Calculated properties

Task: estimate the DFT-PBEsol result for baddeleyite-type hafnia ((001) biaxial strain, ε = -1.5%).
Answer: lattice constant a 5.001 Å, lattice constant b 5.079 Å, lattice constant c 5.316 Å, density 10.49 g/cm³, mean distance to the nearest neighbour 2.044 Å and shortest distance from Hf to its first shell of neighbours 2.009 Å
In the lab, HfO2 (P21/c) shows a = 5.116, b = 5.172, c = 5.295 Å (on the paper's own axes). In the lab, unstrained HfO2 (monoclinic, baddeleyite type, P21/c) shows a density of 10.108 g/cm³ (298 K, X-ray density).

Q: What does DFT (r2SCAN) give for Ba2SrScO6 (space group Fm-3m) (P = 6 GPa)?
A: The lattice constant a is 8.586 Å, the density is 5.281 g/cm³, the mean distance to the nearest neighbour is 2.248 Å, the shortest distance from Sc to its first shell of neighbours is 2.018 Å, the longest distance from Sc to its first shell of neighbours is 2.018 Å and the change in volume is -6.737 %.